Calculated properties

formula, space group, case, method, result, measured
ScSn2SbSe5, P3m1, -, rVV10, density 5.394 g/cm3; ⟨dNN⟩ 2.859 Å; a-axis length 4.127 Å; c-axis lattice parameter 16.68 Å; avg. distance from Sn to its 6 NNs 3.028 Å, -
rhombohedral AlF3, -, "neutral fluorine vacancy defect (v_F), 32-atom cell, Al-rich growth conditions", DFT-PBE, E_f 2.02 eV, -
mitrofanovite Pt3Te4, R-3m, -, PET-OMAD-S (machine-learned potential), mean atomic volume 23.2 Å3/atom, volume = 23.21 Å³/atom (diffraction)
VFe2Se4, "C2/m, No. 12", "2D slab, number of layers: 1", rev-vdW-DF2, net magnetization 0.89 μ_B/atom, -
InP, -, "(110) surface slab, roughly 8 Å in thickness, outermost P sites occupied by As", DFT-PBE, ionization energy 4.94 eV, -
α-ZrSi (001), -, slab thickness = 5.3 Å, DFT-r2SCAN, surface formation energy 2.38 J/m^2, -
tetragonal SiS2, -, "neutral sulfur self-interstitial (S_i), supercell size: 24 atoms", DFT-r2SCAN, maximum atomic displacement in the host lattice 0.987 Å, -
D023 Al3Ti (100), -, slab thickness = 3.9 Å, DFT-r2SCAN, work function 4.27 eV, -